At the DFT-HSE06 level, KBa4Bi3O (I4/mcm) shows a mean atomic volume of 38 Å³ per atom. Experimentally, it has a volume of 37.22 Å³/atom (293 K, diffraction). According to DFT-r2SCAN, Ba3Ga4O9 (C2) has a mean atomic volume of 18 Å³ per atom. According to DFT-r2SCAN, Cd2CrVO6 (P21/c) has a mean atomic volume of 10 Å³ per atom. At the DFT-r2SCAN level, BaPt2As2 (P4/nmm) shows a mean atomic volume of 21 Å³ per atom. According to DFT-r2SCAN, Cu3SbS3 (R-3) has a mean atomic volume of 20 Å³ per atom. When Cu3SbS3 (I-43m) is measured, the volume is 19.51 Å³/atom (diffraction). At the r²SCAN+D4 level, Si3H7O2(OH) (P1) shows a mean atomic volume of 12 Å³ per atom. According to r²SCAN+U, RbCr2O4 (P21/m) has a mean atomic volume of 14 Å³ per atom. According to DFT-r2SCAN, NbCrSi (P-62m) has a mean atomic volume of 15 Å³ per atom. At the DFT-HSE06 level, SnO2 (Cmmm) shows a mean atomic volume of 13 Å³ per atom. Experiment gives SnO2 (P42/mnm) a volume of 11.91 Å³/atom (diffraction). According to r²SCAN+U, NiPtF6 (R-3) has a mean atomic volume of 12 Å³ per atom. Measurements on NiPtF6 (R-3) find a volume of 12.00 Å³/atom (diffraction). According to DFT-r2SCAN, CaPt3O6 (Cmmm) has a mean atomic volume of 12 Å³ per atom. According to DFT-PBE, Lu3AlO6 (Cmc21) has a mean atomic volume of 13 Å³ per atom. At the r²SCAN+D4 level, HClO (I-4) shows a mean atomic volume of 21 Å³ per atom. According to r²SCAN+U+rVV10, LiTi2Cl6 (R3) has a mean atomic volume of 21 Å³ per atom. According to r²SCAN+rVV10, BaSbO2Cl (Cmcm) has a mean atomic volume of 21 Å³ per atom. Experimentally, it has a volume of 20.63 Å³/atom (diffraction). At the DFT-PBE level, NaCl-type CsH shows a mean atomic volume of 33 Å³ per atom. Measurements on it find a volume of 32.40 Å³/atom (diffraction). At the r²SCAN+rVV10 level, ClO2F (P1) shows a mean atomic volume of 16 Å³ per atom. At the DFT-PBEsol level, HfO2 (C2/m) shows a mean atomic volume of 17 Å³ per atom. Experiment gives HfO2 (P21/c) a volume of 11.53 Å³/atom (diffraction). According to DFT-r2SCAN, C14 ScFe2 (P63/mmc) has a mean atomic volume of 15 Å³ per atom. When ScFe2 (Fd-3m) is measured, the volume is 14.53 Å³/atom (diffraction). At the DFT-r2SCAN level, VO2(M) shows a mean atomic volume of 10 Å³ per atom. Experimentally, VO2 (P21/c) has a volume of 9.79 Å³/atom (diffraction). According to DFT-r2SCAN, NaOCN (R3m) has a mean atomic volume of 14 Å³ per atom. Measurements on NaOCN (R3m) find a volume of 13.93 Å³/atom (diffraction). According to r²SCAN+rVV10, Sr2Pb (Fm-3m) has a mean atomic volume of 43 Å³ per atom. Experiment gives Sr2Pb (Pnma) a volume of 38.47 Å³/atom (diffraction). According to DFT-PBE, vacancy-ordered double perovskite Rb2PtBr6 has a mean atomic volume of 34 Å³ per atom. At the r²SCAN+rVV10 level, ordered Hf0.5Zr0.5Cl4 (P2) shows a mean atomic volume of 27 Å³ per atom.